First-principles data

cubic CrIrGa2 (Fm-3m, no. 225); PET-OMat-S (machine-learned potential) (remark: without LO-TO splitting); ω_max(Γ) 213 cm-1
tetragonal MgV2Ir3(110) surface (P4/mmm, no. 123), film thickness 9.9 Å; BLYP; electronic DOS in a window of about ±0.2 eV centered on the Fermi energy 0.892 states/eV per atom
Zr4CuGa (P4/mcc); EV93; electronic DOS in a window of about ±0.4 eV centered on the Fermi energy 1.221 states/eV per atom
trigonal In6TeS2Se3 (P3m1, no. 156); r2SCAN+D4 (remark: doubtful: it includes the strain energy of another functional's geometry); formation energy from the elements -0.64 eV/atom
monoclinic MgFeF4(001) surface (C2/c, no. 15), film thickness 7.1 Å; HSE06; IP 6.44 eV
hexagonal Hf6CoGa2 (P-62m, no. 189); HSE06; electronic DOS in a window of about ±0.4 eV centered on the Fermi energy 0.754 states/eV per atom
cubic WIr3 (Pm-3m, no. 221), neutral oxygen interstitial defect (O_i), supercell of 32 atoms; LDA; electronic DOS in a window of about ±0.4 eV centered on the Fermi energy 0.709 states/eV per atom
monoclinic MgGaSnN3 (Cc, no. 9), neutral tin vacancy (V_Sn), vs. pure elements, 36 atoms/cell; LDA (remark: doubtful: it includes the strain energy of another functional's geometry); ΔE_f 8.49 eV
monoclinic CuCrGeS4 (C2/m, no. 12), neutral germanium vacancy (V_Ge), vs. pure elements, 28 atoms/cell; PET-OMat-S (machine-learned potential); ΔE_f 2.84 eV
Sr4Mg3Zn2, (110) thin film, ~8 Å thick, indexed on the ordered crystal's axes, outermost Zn replaced by Ga; HSE06; theoretical band gap E_g 0.00 eV
Sr2ZnPBi (P21/m), (010) surface, 8.9 Å film; PBEsol; IP 3.95 eV
Fe6Al3InSi6 (P1); SevenNet-0 (machine-learned potential); bulk modulus K 152 GPa
monoclinic In5P2As3(100) surface (C2, no. 5), film thickness 4.7 Å; HSE06; theoretical band gap E_g 0.83 eV; vs experiment: In5P2As3 (alloy, F-43m): band gap 0.79 eV (film, 77 K, photoluminescence)
triclinic Cu7GaAl4 (P-1, no. 2), neutral copper vacancy (V_Cu) (next to 5 Al, 6 Cu and 1 Ga), vs. pure elements, 24 atoms/cell; MACE-MPA-0 (machine-learned potential); ΔE_f 0.76 eV
tetragonal Ir3Rh5 (P4/mmm, no. 123); PBEsol; average volume per atom 13.7 Å³ per atom
monoclinic dipotassium hexafluorozirconate (C2/c, no. 15); RS-DDH; theoretical maximum gap around the Fermi energy 10.87 eV; theoretical energy separation between the highest filled and lowest empty states 10.87 eV